Compound & Symmetry & Case & Method & Remark & Result & measured \\
\hline
C5Hf3VW & R3m & - & AM05 & - & mean density of states in a window of roughly ±0.2 eV centred on E_F 0.326 states/eV per atom & - \\
TaNbV2O10 & Pm & - & revPBE & - & hole effective mass m_h* harmonically averaged over directions 2.581 m_0 & - \\
AgMo & Cmmm & - & MACE-MPA-0 (machine-learned potential) & - & V/N 17 Å^3/atom & - \\
BiO6Pb2Ta & P4/mmm & - & BLYP & - & mean density of states in a window of roughly ±0.2 eV centred on E_F 0.128 states/eV per atom & - \\
Al2LaLuO6 & Pmma & 33% unlike-species pairs, Pmma ordering & r²SCAN+rVV10 & doubtful: it includes the strain energy of another functional's geometry & E − E(Imm2 ordering) 5.480 meV/atom & - \\
N2NbZr & R-3m & - & optB86b-vdW & - & mean density of states in a window of roughly ±0.4 eV centred on E_F 0.398 states/eV per atom & - \\
BInP2 & P-4m2 & - & DFT (PBE) & without LO-TO splitting & top zone-centre optical mode 627 1/cm & - \\
HfSnSi2O8 & I-4m2 & -3.6% biaxial strain in the (001) plane & DFT (PBEsol) & - & V/N 10 Å^3/atom & - \\
Cu3MgPdV3 & P4mm & under biaxial strain of +2.4% in the (001) plane & DFT (PBE) & doubtful: the average over energy may be far from the value at the Fermi level itself, and can even change the other way & mean density of states in a window of roughly ±0.2 eV centred on E_F 0.615 states/eV per atom & - \\
CNTa2 & P-6m2 & - & optB88-vdW & - & lowest optical phonon frequency at Γ (imaginary shown as negative) 123.5 1/cm & - \\
Sc2GaN3 & P-3m1 & +2.4% biaxial strain in the (0001) plane, other dimensions held & LAK & - & calculated minimum direct band gap 2.628 eV & - \\
Ge2MgO6Zn & R3 & in the MgZnSn2O6 lattice & hybrid DFT (HSE06) & - & calculated VBM–CBM gap 3.5 eV & - \\
As2Ga5P2Sb & I-4m2 & - & GFN1-xTB (tight binding) & - & V/N 24 Å^3/atom & - \\
Cr2O6Ru & P42/mnm & - & PBE+U & - & formation energy from the elements -1.9 eV atom⁻¹ & - \\
ordered AlAs0.5Sb0.5 & P3m1 & - & DFT (r2SCAN) & - & lowest optical phonon frequency at Γ (imaginary shown as negative) 45.75 1/cm & - \\
RuS2 & Pnnm & - & PBE+D3(BJ) & - & calculated minimum direct band gap 1.363 eV & RuS2 (Pa-3): smallest direct gap = 1.85 eV \\
CHf5N4 & R-3m & +1.5% equibiaxial strain in (0001), other strain components zero & DFT (LDA) & - & mean density of states in a window of roughly ±0.2 eV centred on E_F 0.280 states/eV per atom; strain energy E_s 9.889 meV/atom; mean in-plane normal stress in the tension-positive convention 9.815 GPa & - \\
Cu3Au-type Ag3Au & - & in the MgAg3 lattice & CHGNet 0.3.0 (machine-learned potential) & - & isotropic aggregate V_P 2.916 km/s; transverse sound velocity v_t of the polycrystalline aggregate 1.189 km/s; θ_D^el 152.5 K & - \\
LaBiO3 & R3c & - & SevenNet-l3i5+D3(BJ) (machine-learned potential) & - & V/N 17 Å^3/atom & - \\
ScInN2 & P4/mmm & -3% uniaxial strain along [110], other dimensions held & PW91 & - & strain energy E_s 12.42 meV/atom; stress along the uniaxial loading direction (positive for tension) -11.05 GPa & - \\
Al2InP3 & P3m1 & - & DFT (LDA) & - & density ρ 3.349 g/cm^3; mean nearest-neighbor separation 2.377 angstrom; a 3.939 angstrom; c lattice constant 9.658 angstrom; ⟨d_NN⟩ (P site, 4-fold coordination) 2.414 angstrom & - \\
MoVS2Se2 & P3m1 & -3% biaxial strain in the (0001) plane & PBE+D3(BJ) & doubtful: the average over energy may be far from the value at the Fermi level itself, and can even change the other way & mean density of states in a window of roughly ±0.2 eV centred on E_F 0.309 states/eV per atom; spin polarization around the Fermi energy -13.24 % & - \\
AlMoV & I4mm & - & PET-OMat-S (machine-learned potential) & - & compression modulus 162 GPa & - \\
Hf2O8TiZr & C222 & uniaxial strain ∥ [001]: +1.6% & DFT (r2SCAN) & - & strain energy E_s 1.445 meV/atom; stress along the uniaxial loading direction (positive for tension) 2.262 GPa & - \\
Al2As2GaP & Immm & at p = 2 GPa & DFT (PBEsol) & - & V/N 17 Å^3/atom & - \\
MoO12Re3 & P4/mmm & - & PET-OMAD-S (machine-learned potential) & - & modulus of rigidity (Hill average) 128.6 GPa; polycrystalline Young's modulus (Hill) 327.1 GPa; C11 621.4 GPa; C12 47.79 GPa; C13 47.30 GPa; C33 626.8 GPa & - \\
ordered W0.25Mo0.75O3 & Pm & +2.4% equibiaxial strain in (001), other strain components zero & r²SCAN+rVV10 & - & strain energy E_s 12.18 meV/atom; mean in-plane normal stress in the tension-positive convention 6.025 GPa & - \\
AuGaSb2Te5 & P-3m1 & - & rVV10 & - & mean density of states in a window of roughly ±0.4 eV centred on E_F 0.483 states/eV per atom & - \\
GeS2Se2Si & C2 & 67% unlike-species pairs, C2 ordering & DFT (LDA) & - & a 7.760 angstrom; lattice constant b 9.146 angstrom; c lattice constant 5.420 angstrom; density ρ 3.873 g/cm^3; mean nearest-neighbor separation 2.195 angstrom & - \\
cubic O2Zr & - & - & HSE06@PBE & - & calculated VBM–CBM gap 5.4 eV & band gap = 5.8 eV (cubic fluorite, indirect) \\
rock-salt GaN & Fm-3m & - & PBE+D3 & - & transverse sound velocity v_t of the polycrystalline aggregate 4.565 km/s; θ_D^el 705.9 K & GaN (P63mc): transverse speed of sound = 4.44 km/s (from the single-crystal elastic constants), Debye temperature = 600 K (298 K) \\
ordered Hf0.5Zr0.5S2 & P-3m1 & under biaxial strain of +1.2% in the (0001) plane & PET-MAD-S 1.6+D3(BJ) (machine-learned potential) & - & V/N 23 Å^3/atom & - \\